Computed values

paraelectric ISSb [Pnma], uniaxially strained by +2.4% along [010] / r2SCAN+D3(BJ) / V/N: 30.4 Å3/atom [expt.: unstrained ISSb (Pnma): volume = 29.73 Å³/atom (diffraction)]